Crystal	Space group	Case	Functional	Remark	IP [eV]	expt.
tetragonal Li2ClF (110)	P4/mmm	slab thickness = 21.2 Å	AM05	-	7.28	-
rhombohedral InGa2Al2Sb5 (11-20)	R3m	slab thickness = 8.9 Å	HSEsol	-	5.09	-
rhombohedral GeSnSSe (11-20)	R3m	slab thickness = 4.0 Å	HSE06@PBE	-	5.23	-
cubic AlAs (110)	-	slab thickness = 14.1 Å	WC	-	5.26	AlAs (F-43m): ionisation energy 6 eV
AlSb	F-43m	(110) surface, 4.4 Å film	HSE06@PBE	-	5.49	ionisation energy 5.22 eV ((110) face)
trigonal CaAl2PbSi (11-20)	P3m1	slab thickness = 6.5 Å	DFT-PBE	-	3.94	-
brucite (MgH2O2)	-	2D sheet, 1L	PBE+rVV10L	-	4.50	-
hexagonal BN	P-6m2	2D sheet, 4 monolayers	rev-vdW-DF2	doubtful	6.04	-
monoclinic Sn3S2Se4	Cm	2D sheet, 2 monolayers	PBE+D3(BJ)	doubtful	5.84	-
trigonal PtS2	P-3m1	2D sheet, 1L	DFT (LDA)	-	6.52	-
Ta2AsP	-	(11-20)-oriented film, about 10 Å thick, with antimony in place of the outermost arsenic	hybrid DFT (HSE06)	-	4.43	-
Bi2Sb2SeS3Te2	-	2D sheet	DFT-PBEsol	-	5.87	-
InGaSe2	-	sheet	PBE+D3(BJ)	-	5.34	-
cubic MgTe (110)	Fm-3m	slab thickness = 4.2 Å	DFT-PBEsol	-	4.91	-
SnSSe	P3m1	sheet, 2 layers	HSE06@PBE	-	6.71	-
α-quartz SiO2 (0001)	-	slab thickness = 7.4 Å	BLYP	-	8.31	SiO2 (amorphous): ionisation energy 9.4 eV
rhombohedral PdHfO3 (11-20)	R-3	slab thickness = 8.2 Å	DFT-PBE	doubtful: the cells may differ in a second way, such as a distortion that only some of them made, so their differences needn't come from the stated change	5.81	-
rhombohedral Li2NbBiO6 (11-20)	R-3	slab thickness = 5.2 Å	vdW-DF-cx	-	6.63	-
monoclinic BaAu2PbO4 (010)	C2/m	slab thickness = 7.6 Å	DFT-PBE	-	4.81	-
monoclinic Hf3S4Se2	Cm	2D sheet, 2 monolayers	PBE+D3(BJ)	-	5.87	-
WZ GaAs (11-20)	-	slab thickness = 6.1 Å	DFT-PBE	-	5.32	GaAs (F-43m): ionisation energy 5.5 eV (photoemission threshold)
brookite TiO2 (010)	-	slab thickness = 13.8 Å	hybrid DFT (HSE06)	-	8.82	TiO2 (anatase, I41/amd): ionisation energy 7.3 eV (valence band maximum relative to vacuum)
monoclinic Sn3PtSe8	C2/m	2D sheet, 1L	PBE0@PBE	-	6.67	-
hexagonal GaN (10-10)	-	slab thickness = 5.6 Å	HSE06@PBE	-	6.58	GaN (P63mc): ionisation energy 7.5 eV (p-type; sum of electron affinity and band gap)
In2AlAs3	Imm2	(010) surface, 6.3 Å film	DFT (LDA)	-	5.19	-
In2O3	C2/m	(100) surface, 6.4 Å film	DFT-PBE	-	6.49	In2O3 (Ia-3): ionisation energy 8.15 eV
ZnTiO2Cl2	-	2D sheet	HSE03	doubtful	8.31	-
rhombohedral Ga2TeSe	R3m	2D sheet, 2 monolayers	rSCAN	doubtful	5.09	-
orthorhombic In3N2As (100)	Imm2	slab thickness = 5.6 Å	DFT (LDA)	-	5.10	-
orthorhombic Ge2SSe	Pmc21	2D sheet, 2 monolayers	vdW-DF-cx	doubtful	4.67	Ge2SSe (alloy, Pnma): ionisation energy 5.6 eV (XPS)
tetragonal KAgTe (100)	P4/nmm	slab thickness = 9.4 Å	PBE+D3(BJ)	-	3.24	-
Mo3SSe5	Cm	sheet, 2 layers	optB88-vdW	doubtful	4.90	-